First-principles data

Task: estimate the r²SCAN result for the (10-14) facet of ScAgSe2 in R3m (remark: may be polar).
Answer: E_surf 0.5 J/m^2

Task: estimate the r²SCAN result for Sc8Te in I4/mmm.
Answer: volume 24 Å3/atom

Task: estimate the r²SCAN result for NiGdGe3 in Cmmm.
Answer: volume 18 Å3/atom

Task: estimate the r²SCAN result for GaBaGe in P-6m2.
Answer: density ρ 5.59 g/cm^3, energy above the convex hull of competing phases 9 meV/atom, cohesive energy per atom 3.56 eV/atom and density of states at the Fermi level 0.42 per eV per atom

Q: What does r²SCAN give for the (110) facet of PtGd3 in Pnma?
A: The workfunction is 3.3 eV.

Q: What does GW (G0W0 from HSE06) give for monoclinic monocalcium gallate (start: HSE06)?
A: The calculated energy band gap is 6.3 eV.

Task: estimate the r²SCAN result for GaY3S6 in Cmc21.
Answer: K0 69 GPa

Task: estimate the r²SCAN result for Ga26MoAs27 in F-43m.
Answer: magnetic moment 0.0 μB/atom

Task: estimate the HSE result for MgLiKTe2 in P2/m.
Answer: calculated lowest direct bandgap 3.07 eV and calculated band gap with SOC 2.82 eV

Q: What does r²SCAN give for VSr2O4Cl in Pbcm?
A: The magnetic moment is 0.0 μB/atom.

Q: What does r²SCAN give for monoclinic TaBiBa2O6?
A: The G-modulus is 46 GPa and the elastic modulus is 125 GPa.

Task: estimate the r²SCAN result for Cs3OCl in Pnma.
Answer: volume 35 Å3/atom
Measurements on it find a volume of 34.30 Å³/atom (diffraction).

Task: estimate the r²SCAN result for magnesium orthovanadate in Cmce.
Answer: G-modulus 71 GPa and elastic modulus 177 GPa

Task: estimate the r²SCAN result for GaCo4Ti3 in P4/mmm.
Answer: density ρ 7.26 g/cm^3, energy above the convex hull of competing phases 27 meV/atom, cohesive energy per atom 4.91 eV/atom and density of states at the Fermi level 0.36 per eV per atom

Q: What does r²SCAN give for Pt2CuSn in P4/mmm?
A: The magnetic moment is 0.0 μB/atom.

Q: What does DD-RSH-CAM with spin-orbit coupling give for XeTe2O2F10 in P21/c?
A: The calculated DD-RSH-CAM minimum direct gap minus fundamental gap is 0.01 eV.

Task: estimate the r²SCAN result for the (1-11) surface of ZrZn16Ge15As8P24 in P1.
Answer: E_surf 0.9 J/m^2

Task: estimate the GGA-PBEsol result for the (0001) facet of Hg3Li in P63/mmc.
Answer: E_surf 0.5 J/m^2

Q: What does r²SCAN give for the (100) facet of AlIrV6 in Pm-3?
A: The E_surf is 2.7 J/m^2.

Q: What does BEEF-vdW, on RPBE's structures give for the (001) facet of MoSi2-type PdZr2?
A: The H adsorption energy (BEEF-vdW) is -0.62 eV.

Q: What does r2SCANh give for neutral v_Ta in TaSr2N3 in C2/c (Ta-rich)?
A: The defect formation energy is 7.2 eV.

Q: What does r²SCAN give for the (001) facet of V3KO7 in Pmmn?
A: The E_surf is 0.2 J/m^2.

Q: What does the study of a defect (r2SCAN, against HSE06's band edges) give for Cr_Ga in Ga3InN4 in Cm?
A: The defect formation energy at mid-gap under the most favorable growth conditions is 0.54 eV and the formation energy of the defect on its preferred site (Fermi level at midgap, most favourable chemical potentials) is 0.45 eV.

Q: What does r²SCAN give for PrPd2Al in Pnma?
A: The formation energy is -0.9 eV/atom.

Q: What does a search for hops corrected in HSE06 (with a learned potential, which alone relaxed some or all structures) give for HgCaO2 in R-3m?
A: The HSE06-calculated migration energy Em of Cu_i along the easiest route is 0.904 eV.

Q: What does r²SCAN give for VTi2O5 in Cmcm?
A: The formation energy is -3.1 eV/atom.

Q: What does r2SCAN+rVV10 give for Gd5Sb3 in P63/mcm?
A: The elongation of the equilibrium crystal habit is 1, the flatness of the equilibrium crystal shape is 1.133, the Wulff area ratio A_{hkl}/A_total for the dominant form is 29 %, the Wulff-averaged surface energy is 1.03 J/m^2, the formation energy of a 5 nm nanoparticle is -0.890 eV/atom and the degree of sphericity of the equilibrium crystal habit is 0.96.

Q: What does RPBE give for the (001) surface of PrPdHg5 in P4/mmm (remark: on (001), next to Pd)?
A: The RPBE energy barrier for dissociative chemisorption of H2S(g) is 0.61 eV, the transition-state energy ETS for dissociative adsorption of H2S with the RPBE functional is 0.61 eV and the E_ads(dissociated H2S, adjacent fragments, RPBE) is 0.21 eV.

Task: estimate the r²SCAN result for In4S5 in C2/m.
Answer: density ρ 4.70 g/cm^3, energy above the convex hull of competing phases 42 meV/atom and cohesive energy per atom 3.41 eV/atom

Q: What does r2SCAN+rVV10 give for ZnOsSc2 in P4/mmm?
A: The formation energy is -0.5 eV/atom.

Q: What does r2SCAN0 give for Zr7MnBa16O32 in P4/mmm?
A: The formation energy is -3.3 eV/atom.

Task: estimate the r²SCAN result for Nb2Se in C2/m.
Answer: density ρ 7.81 g/cm^3, energy above the convex hull of competing phases -21 meV/atom, cohesive energy per atom 5.75 eV/atom and density of states at the Fermi level 0.53 per eV per atom